DFT results

compound & space group & case & method & remark & computed band gap E$_{g}$ [eV] & experimental value \\
\hline
Sr3NBi & Pm-3m & - & PBEsol & - & 0.2 & optical gap 0.89 eV (at an unstated temperature, by diffuse reflectance, on a powder) \\
Pb3SnO4 & P4mm & - & HSE03 & - & 1.5 & - \\
orthorhombic AlB$_{2}$N$_{3}$ & Cmc2$_{1}$ & +2.4% shear deformation between [010] and [001] & HSE06+D3(BJ) & - & 5.5 & - \\
S$_{2}$Se$_{2}$SnZr & - & freestanding sheet, uniaxial ε = -2% along the shortest lattice translation & HSE03 & - & 0.3 & - \\
orthorhombic BiSn & Cmce & -2.25% axial strain along [010] at fixed cross-section & PBE & - & 0.0 & - \\
trigonal Al$_{4}$SSe$_{3}$ & P3m1 & -1.5% biaxial strain parallel to (0001), zero out-of-plane strain & PBEsol+D3 & - & 1.1 & - \\
RbO4Cl & F-43m & - & HSE06 & - & 6.9 & - \\
trigonal GaN$_{6}$Sc$_{2}$Y$_{3}$ & P3m1 & - & HSE06 & - & 1.2 & - \\
cubic Ca$_{2}$H$_{6}$Os & Fm-3m & - & HSE06@PBE & - & 4.0 & - \\
tetragonal Ge$_{3}$Os$_{2}$ & P-4c2 & - & PBE0@PBE & - & 2.0 & - \\
trigonal MgO$_{6}$Zn$_{5}$ & P3m1 & - & r2SCAN & - & 1.5 & - \\
tetragonal HZO (HfZrO$_{4}$) & I4$_{1}$/a & - & HSE06@PBE & - & 6.3 & - \\
orthorhombic AlAs$_{3}$In$_{2}$ & Imm2 & - & PBEsol & - & 0.3 & - \\
rhombohedral InO$_{3}$Sc & R3c & +2% biaxial strain parallel to (0001), zero out-of-plane strain & PBEsol & - & 2.6 & - \\
monoclinic tricobalt tetraselenide (Co$_{3}$Se$_{4}$) & C2/m & - & HSE06 & - & 0.0 & - \\
orthorhombic FeMn$_{2}$Ni$_{4}$Pt & Pmm2 & (010) biaxial strain, ε = +1.5% & r2SCAN & - & 0.0 & - \\
tetragonal tellurium dichloride (TeCl$_{2}$) & P4$_{2}$/mnm & - & r2SCAN+D4 & - & 1.1 & - \\
L11 CuPt & - & (0001) biaxial strain, ε = +2% & PBE & - & 0.0 & - \\
beta-germanium(IV) nitride & - & - & PBE+D3(BJ) & - & 1.8 & - \\
TaW3S8 & Pmm2 & -3% biaxial strain in the (010) plane, other dimensions held & rev-vdW-DF2 & - & 0.0 & - \\
monoclinic GeIn$_{2}$O$_{7}$Si & Cm & -1.5% strain applied along the [100] axis & PBEsol & - & 2.5 & - \\
orthorhombic CN$_{3}$V$_{2}$W$_{2}$ & Pmm2 & (001) biaxial strain, ε = +1% & PW91 & - & 0.0 & - \\
orthorhombic Cr$_{4}$FeMgO$_{8}$ & Imm2 & -0.75% strain applied along the [100] axis & PBE & - & 0.0 & - \\
hexagonal MoTe$_{4}$W & P-6m2 & under an applied pressure of 1 GPa & r2SCAN+rVV10 & - & 0.8 & - \\
orthorhombic GeSiTi$_{2}$ & Pmma & +4.5% biaxial strain parallel to (100), zero out-of-plane strain & LDA & - & 0.0 & - \\
monoclinic Cr$_{3}$Te$_{4}$ & C2/m & spin polarisation off & HSE06 & - & 0.0 & - \\
tetragonal copper monosulfide (CuS) & P4$_{2}$/mmc & +3% axial strain along [110] at fixed cross-section & PBE+D4 & - & 0.0 & - \\
cubic gallium antimonide (GaSb) & Pa-3 & - & PBEsol & - & 0.0 & GaSb (ZnS type, F-43m): band gap 0.7 eV (298 K) \\
monoclinic InN$_{3}$SiZn & Cc & - & HSE06@PBE & - & 2.8 & - \\
tetragonal hafnium orthosilicate (HfSiO$_{4}$) & I4$_{1}$/a & fixed HfGeO$_{4}$ cell & HSE06@PBE & - & 6.6 & unstrained HfSiO4 (amorphous): band gap 6.0 eV \\
hexagonal aluminum nitride (AlN) & P-6m2 & - & PBE+D3 & doubtful: the gap is so narrow that the bands may be crossed or inverted & 0.1 & AlN (wurtzite, P63mc): band gap 6.1 eV (0 K) \\
CdS & P63mc & +1.5% biaxial strain in the (10-10) plane & HSE06@PBE & - & 1.9 & unstrained CdS (phase not stated): band gap 2.4 eV (bulk crystal) \\